{"compound": "BaSrLa2Se6", "space_group": "Cm", "method": "HSE06 hybrid DFT", "calculated min. direct gap [eV]": 3.168}
{"compound": "sulfur dioxide", "space_group": "Aea2", "method": "r2SCAN+D3(BJ)", "calculated min. direct gap [eV]": 3.603}
{"compound": "CuPt-ordered In0.5Al0.5P", "space_group": "R3m", "system": "[0001] axis strained by +2%, remaining dimensions unchanged", "method": "PBEsol0", "calculated min. direct gap [eV]": 2.771, "experimental value": "In0.5Al0.5P (zincblende random alloy, F-43m): smallest direct gap = 2.6 eV (film, low-temperature optical absorption)"}
{"compound": "ZrMo2O8", "space_group": "C2/c", "method": "DFT-LDA", "calculated min. direct gap [eV]": 2.918}
{"compound": "magnesium chloride", "space_group": "P4_2/mnm", "method": "r2SCAN meta-GGA", "calculated min. direct gap [eV]": 5.569, "experimental value": "MgCl2 (R-3m): band gap = 7.5 eV (estimated from Cl K X-ray emission and absorption spectra)"}
{"compound": "Ag3PS4", "space_group": "Pmn21", "system": "+1.5% biaxial strain in the (001) plane", "method": "HSE06 hybrid DFT", "calculated min. direct gap [eV]": 2.187, "energy difference ΔE with respect to the unstrained lattice [meV per atom]": 2.229, "average in-plane stress (tensile positive) [GPa]": 1.090, "experimental value": "unstrained Ag3PS4 (Pmn21): band gap = 2.43 eV (powder, diffuse reflectance)"}
{"compound": "AgCd2InS4", "space_group": "I-42m", "method": "HSE12s", "calculated min. direct gap [eV]": 1.884}
{"compound": "CuCN", "space_group": "P6mm", "method": "GW (G0W0 from r2SCAN)", "calculated min. direct gap [eV]": 2.129}
{"compound": "dolomite-type BaB2TiO6", "space_group": "R-3", "method": "WC", "calculated min. direct gap [eV]": 2.514}
{"compound": "CsGeSbCl6", "space_group": "P312", "system": "on the lattice of CsGeSbBr6", "method": "mTASK", "calculated min. direct gap [eV]": 4.000}
{"compound": "Ga5PAs2Sb2", "space_group": "Imm2", "method": "r2SCAN+D4", "calculated min. direct gap [eV]": 0.585}
{"compound": "alpha-lead(II) oxide", "system": "+3% (110) biaxial strain, out-of-plane dimension fixed", "method": "HSE06 hybrid DFT", "calculated min. direct gap [eV]": 3.055, "experimental value": "unstrained PbO (P4/nmm): smallest direct gap = 2.84 eV (300 K, optical absorption)"}
{"compound": "lanthanum vanadate", "space_group": "I4_1/a", "system": "lattice fixed to that of LaTaO4", "method": "DD-r2SCANH+SOC", "calculated min. direct gap [eV]": 5.539}
{"compound": "Ag2TlBiCl6", "space_group": "R3", "system": "(0001) in-plane biaxial strain of +3%", "method": "DD-PBE0", "calculated min. direct gap [eV]": 4.909}
{"compound": "Tl2AgIrCl6", "space_group": "P-3m1", "method": "HSE06 hybrid DFT", "calculated min. direct gap [eV]": 3.532}
{"compound": "gallium nitride", "space_group": "R3m", "system": "(0001) in-plane biaxial strain of +1.6%", "method": "HSE06 hybrid DFT", "calculated min. direct gap [eV]": 2.820, "experimental value": "unstrained GaN (P63mc): band gap = 3.39 eV (300 K)"}
{"compound": "zinc-blende gallium phosphide", "method": "CAM-B3LYP", "calculated min. direct gap [eV]": 5.494, "experimental value": "smallest direct gap = 2.78 eV (zincblende, 300 K)"}
{"compound": "aluminum monosulfide", "space_group": "P6_3/mmc", "system": "P = 6 GPa", "method": "DD-RSH-CAM", "calculated min. direct gap [eV]": 3.279}
{"compound": "Al2InGa2As5", "space_group": "Cm", "system": "+2.4% (010) biaxial strain, out-of-plane dimension fixed", "method": "DD-PBE0", "calculated min. direct gap [eV]": 0.761}
{"compound": "AgZnPO4", "space_group": "I-4", "system": "+1.6% biaxial strain in the (001) plane, other dimensions held", "method": "MS0", "calculated min. direct gap [eV]": 2.628}
{"compound": "TiSnPtSe6", "space_group": "P312", "method": "r2SCAN0", "calculated min. direct gap [eV]": 2.039}
{"compound": "Cd3HgZn2Te6", "space_group": "P3m1", "system": "P = 0.5 GPa", "method": "HISS+SOC", "calculated min. direct gap [eV]": 1.141}
{"compound": "Pb4Cd2Se5Te", "space_group": "P-3m1", "system": "(0001) in-plane biaxial strain of +0.75%", "method": "DSH", "calculated min. direct gap [eV]": 0.746}
{"compound": "scheelite-type calcium molybdate", "system": "(001) in-plane biaxial strain of +2%", "method": "r2SCAN meta-GGA", "calculated min. direct gap [eV]": 3.825, "experimental value": "unstrained CaMoO4 (tetragonal scheelite, I41/a): band gap = 3.79 eV (powder, UV-vis diffuse reflectance)"}
{"compound": "ordered In0.25Al0.75Sb", "space_group": "Pmm2", "system": "uniaxial strain ∥ [100]: +1.6%", "method": "PBEsol+D3", "calculated min. direct gap [eV]": 1.062}
{"compound": "GaSb3Se4Te2", "space_group": "R3m", "system": "(0001) in-plane biaxial strain of +0.8%", "method": "BEEF-vdW", "calculated min. direct gap [eV]": 0.434}
{"compound": "AgHg2ScSe4", "space_group": "I-42m", "system": "lattice fixed to that of AgHg2AlSe4", "method": "evGW@r2SCAN", "calculated min. direct gap [eV]": 1.759}
{"compound": "SrCuSeF", "space_group": "P4/nmm", "system": "lattice fixed to that of SrCuSF", "method": "HSE06 hybrid DFT", "calculated min. direct gap [eV]": 2.919, "experimental value": "SrCuSeF (P4/nmm): band gap = 2.8 eV (film, UV-vis-NIR optical transmission)"}
{"compound": "scheelite SrWO4", "space_group": "I41/a", "system": "+1.5% uniaxial strain along [110]", "method": "GLLB-SC", "calculated min. direct gap [eV]": 6.973}
{"compound": "GaAl4N5", "space_group": "Immm", "system": "+3% uniaxial strain along [010], other dimensions held", "method": "TM", "calculated min. direct gap [eV]": 3.652}
{"compound": "Mg6SSe2Te3", "space_group": "Pm", "system": "(100) in-plane biaxial strain of -2.4%", "method": "HSE06 hybrid DFT", "calculated min. direct gap [eV]": 2.775}
{"compound": "Na2Li2CaP2", "space_group": "R-3m", "method": "AK13", "calculated min. direct gap [eV]": 3.342}